Crystal	Space group	Case	Theory	Result	experiment
tetragonal lanthanum niobate	-	uniaxially strained by -1.5% along [001]	hybrid DFT (HSE06)	theoretical band gap E_g 5.73 eV	unstrained LaNbO4 (monoclinic fergusonite, C2/c): band gap 4.35 eV (powder, UV-vis diffuse reflectance)
Pd3TeS3Se2	Cm, #8	-	PBEsol+DMFT	largest screened d-shell local moment in the paramagnetic phase 0.046 μB; maximum equal-time d-shell moment 0.977 μB; quasiparticle mass renormalisation 1.034	-